Computed values

formula & symmetry & system & theory & remark & result & measured \\
\hline
cubic RbAu & Pm$\bar{3}$m & constrained to the CsAu lattice & PET-OMat-S (machine-learned potential) & - & compression modulus 6 GPa & - \\
alpha-cristobalite SiO2 & P41212 & +1.2% biaxial strain in the (001) plane & non-SCC DFTB (tight binding) & - & total energy per atom referenced to zero strain 0.848 meV/atom; average of the two in-plane principal stresses (tension taken as positive) 0.833 GPa & - \\
cubic CoCu$_3$ & Pm$\bar{3}$m & - & PBE & - & total magnetic moment per atom 0.3 μB/atom & - \\
trigonal TiNb$_2$MoN$_4$ & P3m1 & - & r²SCAN & - & cell length a 2.907 Å; unit-cell edge length c 11.33 Å; crystal density 7.722 g/cc; mean distance to the closest neighbouring atom 2.178 Å; shortest bond length from Ti to its first coordination sphere 2.152 Å; distance from Ti to its farthest first-shell neighbor 2.168 Å & - \\
tetragonal SnSi$_2$ & I4/mmm & - & GFN1-xTB (tight binding) & - & volume 17 A^3/atom & - \\
trigonal CaZn$_2$P$_2$ & P$\bar{3}$m1 & - & PBEsol & without LO-TO splitting & maximum zone-center phonon frequency (no LO-TO splitting) 298 1/cm & - \\
monoclinic PbSi$_7$ & Pm & constrained to the GeSi$_7$ lattice & r²SCAN & - & mean distance to the closest neighbouring atom 2.326 Å; mean bond length between the Pb site and its 4 nearest neighbours 2.532 Å & - \\
rhombohedral BaTiO$_3$ & R3m & -0.8% isotropic strain within the (0001) plane & optB86b-vdW+U & doubtful & calculated direct gap E$_g$,dir 2.366 eV & unstrained BaTiO3 (tetragonal, P4mm): smallest direct gap 3.05 eV (single crystal, 298 K, from k^2 extrapolation, optical absorption edge) \\
fluorite CeO$_2$ & - & -2% uniaxial strain parallel to [110] & PET-OMat-S (machine-learned potential) & without LO-TO splitting & maximum zone-center phonon frequency (no LO-TO splitting) 424 1/cm & unstrained CeO2 (cubic fluorite, Fm-3m): highest zone-centre phonon 462 cm⁻¹ (powder, Raman spectroscopy) \\
rhombohedral ordered RbO$_3$I$_{0.5}$Br$_{0.5}$ & R3m & - & PBEsol & - & volume 18 A^3/atom & - \\
SiSn & Fm-3m & - & PET-MAD-S 1.6 (machine-learned potential) & - & volume 23 A^3/atom & - \\
Hf$_2$TiS$_6$ & - & two-dimensional structure, -0.75% equibiaxial in-plane strain & PBEsol & - & ionization potential 6.0 eV & - \\
InGaAlP3 & P3m1 & -2.25% uniaxial strain along [1-100] & RPBE & - & volume 23 A^3/atom & - \\
monoclinic ordered Mg$_{0.5}$Zn$_{0.5}$O & Cm & - & WC & doubtful: it includes the strain energy of another functional's geometry & ΔE relative to the C2/m configuration -0.939 meV/atom & - \\
CdZnSeTe & R3m & +1.2% biaxial strain in the (10-10) plane & MACE-MPA-0 (machine-learned potential) & without LO-TO splitting & maximum zone-center phonon frequency (no LO-TO splitting) 157 1/cm & - \\
orthorhombic GaAl$_2$BN$_4$ & Pmm2 & - & LDA & - & calculated direct gap E$_g$,dir 2.250 eV & - \\